DFT results

crystal  symmetry  case  theory  remark  result  lab value
cubic lanthanum aluminum oxide  Pm-3m  (111)-plane biaxial strain: -2%  DFT-PBEsol  doubtful  m<sub>h</sub>* (harmonic average over directions) 0.844 m_0  -
RbAgO  I4/mmm  -  DFT-r2SCAN  doubtful  m<sub>h</sub>* (harmonic average over directions) 4.135 m_0  -
MgCd3Zn3O7  Cm  +1.6% uniaxial strain along [001]  revPBE+D3  doubtful  m<sub>h</sub>* (harmonic average over directions) 0.378 m_0  -
GeSe  -  sheet, +3% biaxial strain in its plane  DFT-PBE  -  m<sub>h</sub>* (harmonic average over directions) 0.403 m_0; energy difference ΔE with respect to the unstrained lattice 10.19 meV/atom; mean in-plane 2D stress (positive = tensile) 1.217 N/m  -
TaSbO5  I4mm  -  r²SCAN+rVV10  doubtful  m<sub>h</sub>* (harmonic average over directions) 1.445 m_0  -
AgSbCl4  C2/m  +3% biaxial strain in the (100) plane  PBE+D3(BJ)  doubtful  m<sub>h</sub>* (harmonic average over directions) 2.259 m_0  -
InOCl  Fddd  -  r²SCAN+D3(BJ)-ATM  doubtful: the gap is so narrow that the bands may be inverted  m<sub>h</sub>* (harmonic average over directions) 0.379 m_0  -
CaSnS2  R-3m  -  DFT-PBEsol  -  m<sub>h</sub>* (harmonic average over directions) 0.292 m_0  -
Hf2 O8 Ti1 Zr1  P-42m  -  DFT-r2SCAN  doubtful  m<sub>h</sub>* (harmonic average over directions) 2.381 m_0  -
Al1 In2 N5 Sc2  C2/m  -  DFT-r2SCAN  -  m<sub>h</sub>* (harmonic average over directions) 0.722 m_0  -
Ba3 O9 Sn1 Ti2  Cmmm  under +2.25% shear between [010] and [100]  DFT-PBE  doubtful  m<sub>h</sub>* (harmonic average over directions) 1.256 m_0  -
Au1 Br4 In1  C2/m  -  DFT (LDA)  doubtful  m<sub>h</sub>* (harmonic average over directions) 1.433 m_0  -
ordered Sn<sub>0.5</sub>Si<sub>0.5</sub>O<sub>2</sub>  Pmma  at p = 3 GPa  GLLB-SC  doubtful  m<sub>h</sub>* (harmonic average over directions) 1.825 m_0  -
Pb1 S1 Sn1 Te1  R3m  -  DFT-PBEsol  doubtful: the gap is so narrow that the bands may be inverted  m<sub>h</sub>* (harmonic average over directions) 0.099 m_0  -
carborundum  P-6m2  (0001)-plane biaxial strain: +1.2%  DFT (LDA)  -  m<sub>h</sub>* (harmonic average over directions) 0.670 m_0; energy difference ΔE with respect to the unstrained lattice 8.543 meV/atom; mean in-plane normal stress in the tension-positive convention 8.323 GPa  SiC (6H, P63mc): hole mass = 1 m_e (p-type, Hall measurements)
Hf1 O8 Ti2 V1  Cm  -  PBE+U  doubtful  m<sub>h</sub>* (harmonic average over directions) 2.245 m_0  -
ordered GeS<sub>0.25</sub>Se<sub>0.75</sub>  Pm  -  GLLB-SC  -  m<sub>h</sub>* (harmonic average over directions) 0.607 m_0  -
ordered Hf<sub>0.5</sub>Ti<sub>0.5</sub>O<sub>2</sub>  Cm  +2% [010] uniaxial strain, lateral dimensions fixed  DFT-PBE  doubtful  m<sub>h</sub>* (harmonic average over directions) 8.291 m_0  -
Ca1 Cl4 Hg1  P-4m2  -  PBE+D3(BJ)  -  m<sub>h</sub>* (harmonic average over directions) 1.152 m_0  -
ordered Ge<sub>0.25</sub>Si<sub>0.75</sub>O<sub>2</sub>  P2/m  (010)-plane biaxial strain: +1%  DFT-PBEsol  -  m<sub>h</sub>* (harmonic average over directions) 1.276 m_0; energy difference ΔE with respect to the unstrained lattice 2.335 meV/atom; mean in-plane normal stress in the tension-positive convention 4.456 GPa  -
wurtzite AlN  P63mc  +2% uniaxial strain along [11-20]  DFT-r2SCAN  -  m<sub>h</sub>* (harmonic average over directions) 0.677 m_0; energy difference ΔE with respect to the unstrained lattice 4.308 meV/atom; uniaxial stress (tension positive) 6.677 GPa  -
Fe1 Li1 O8 S2  C2/m  -  DFT-PBEsol  -  m<sub>h</sub>* (harmonic average over directions) 1.723 m_0; maximum site-projected spin moment 3.791 μ_B  Fe1 Li1 O8 S2 (P21/c): ordered moment = 4.33 μB (for Fe, 1.85 K, neutron powder diffraction)
B5N2P3  Imm2  -  DFT-PBE  doubtful  m<sub>h</sub>* (harmonic average over directions) 0.307 m_0  -
MgCdZnSe3  P3m1  -  DFT-PBE  -  m<sub>h</sub>* (harmonic average over directions) 0.323 m_0; Voigt–Reuss–Hill shear modulus 17.93 GPa; VRH Young's modulus 47.82 GPa; C11 75.66 GPa; C12 34.96 GPa  -